Computed values

Task: estimate the HSE06 hybrid DFT result for neutral V_Te in a sheet of germanium(II) telluride (GeTe) (36-atom simulation cell).
Answer: IP 4.23 eV

Q: What does r2SCAN meta-GGA give for a two-dimensional (2D) nanosheet of rhombohedral stannous telluride (SnTe) in R3̄m (2 monolayers)?
A: The IP is 4.31 eV.

Q: What does DFT (PBE) give for a two-dimensional (2D) nanosheet of boron nitride (BN)?
A: The IP is 5.82 eV.

Q: What does DFT-LDA give for the alpha-cristobalite silicon(IV) oxide (100) surface (d_slab = 7.6 Å)?
A: The IP is 7.88 eV.
Measurements on SiO2 (amorphous) find an ionisation energy of 9.4 eV.

Task: estimate the rSCAN result for a (001) slab of tetragonal lithium scandium oxide (LiScO₂) in P4₁2₁2 (d_slab = 8.2 Å).
Answer: IP 5.30 eV

Task: estimate the PBE+D3 result for a (110)-oriented film of zinc monoselenide (ZnSe) (~12 Å thick, outermost Se replaced by Te).
Answer: IP 5.02 eV

Task: estimate the DFT-LDA result for a sheet of α-GeSe in Pnma (2 layers).
Answer: IP 4.43 eV
Experimentally, GeSe (orthorhombic layered, Pnma) has an ionisation energy of 5.48 eV (XPS).

Q: What does DFT (PBE) give for a (112̄0) slab of zincite (zinc monoxide) (d_slab = 8.2 Å)?
A: The IP is 6.08 eV.
When ZnO (P63mc) is measured, the ionisation energy is 7.3 eV (n-type, depends on adsorbed gases).

Q: What does DFT-LDA give for the cinnabar-type mercury(II) selenide (101̄0) surface (d_slab = 13.5 Å)?
A: The IP is 6.01 eV.
Measurements on HgSe (F-43m) find an ionisation energy of 5.8 eV (photoelectric threshold).

Q: What does RPBE give for the 2H-carborundum (101̄0) surface (film thickness: 8.0 Å, termination: H)?
A: The IP is 4.93 eV.

Task: estimate the DFT-LDA result for a two-dimensional (2D) nanosheet of monoclinic ordered SnSe₀.₅Te₀.₅ in C2/m (layer number N = 1).
Answer: IP 4.40 eV

Task: estimate the DFT-LDA result for a two-dimensional (2D) nanosheet of trigonal platinum disulphide (PtS₂) in P3̄m1 (layer number N = 1).
Answer: IP 6.56 eV

Q: What does revPBE give for a two-dimensional (2D) nanosheet of ordered W₀.₅Mo₀.₅S₂?
A: The IP is 5.67 eV.

Task: estimate the DFT-LDA result for the monoclinic BiSbSTe₂ (010) surface in C2/m (d_slab = 8.4 Å).
Answer: IP 5.12 eV

Q: What does DFT (PBEsol) give for the α-sodium aluminum dioxide (112̄0) surface in R3̄m (d_slab = 5.7 Å)?
A: The IP is 5.64 eV.

Task: estimate the DFT-LDA result for a two-dimensional (2D) nanosheet of monoclinic ordered W₀.₅Mo₀.₅Te₂ in Cm (2 monolayers) (remark: doubtful).
Answer: IP 4.88 eV

Task: estimate the vdW-DF result for the (110) surface of AlScGaN3 in I4mm (4.3 Å film).
Answer: IP 4.11 eV

Task: estimate the DFT (PBE) result for the wurtzite cadmium(II) telluride (101̄0) surface (d_slab = 3.9 Å).
Answer: IP 5.22 eV
Measurements on CdTe (F-43m) find an ionisation energy of 5.72 eV.

Q: What does DFT (PBE) give for the (100) surface of orthorhombic LaScO3 in Pnma (11.5 Å film)?
A: The IP is 5.44 eV.

Q: What does DFT (PBEsol) give for a (112̄0) slab of trigonal zinc tin nitride (ZnSnN₂) in P3m1 (d_slab = 3.4 Å)?
A: The IP is 5.50 eV.

Q: What does PBE+D3(BJ) give for the β-trisilicon tetranitride (0001) surface in P6₃/m (d_slab = 7.3 Å)?
A: The IP is 5.65 eV.

Task: estimate the PBE+D3(BJ) result for the monoclinic GeSiN₂O (100) surface in P2₁ (d_slab = 14.4 Å).
Answer: IP 6.74 eV

Task: estimate the DFT-LDA result for the quartz-type germanium(IV) oxide (0001) surface (d_slab = 9.6 Å).
Answer: IP 8.58 eV

Q: What does r2SCAN+D4 give for a two-dimensional (2D) nanosheet of monoclinic BiSb₃Se₃Te₃ in Cm (layer number N = 1)?
A: The IP is 5.18 eV.

Task: estimate the DFT (PBE) result for a (100)-oriented film of SrCdGeTe₄ (~13 Å thick, indexed on the ordered crystal's axes, outermost Te replaced by Se).
Answer: IP 5.39 eV

Task: estimate the r2SCAN meta-GGA result for a two-dimensional (2D) nanosheet of Hf₃S₄Se₂ (remark: doubtful).
Answer: IP 6.24 eV

Task: estimate the DFT (PBEsol) result for the trigonal TaSi₃C₄ (112̄0) surface in P3m1 (d_slab = 6.3 Å).
Answer: IP 4.60 eV

Task: estimate the r2SCAN meta-GGA result for the hexagonal PbZnSSe (101̄0) surface in P6₃mc (d_slab = 10.2 Å).
Answer: IP 5.44 eV

Q: What does DFT (PBEsol) give for the (010) surface of Ba2LaTaO6 in C2/m (12.1 Å film)?
A: The IP is 4.99 eV.

Task: estimate the HSE06@PBE result for a two-dimensional (2D) nanosheet of monoclinic ordered W₀.₅Mo₀.₅O₃ in Pm (layer number N = 1) (remark: doubtful).
Answer: IP 9.93 eV

Task: estimate the PBE0@PBE result for the monoclinic Al₃BP₄ (010) surface in Cm (d_slab = 5.6 Å).
Answer: IP 6.36 eV

Task: estimate the DFT (PBEsol) result for the rhombohedral B₂NP (112̄0) surface in R3m (d_slab = 8.7 Å).
Answer: IP 4.81 eV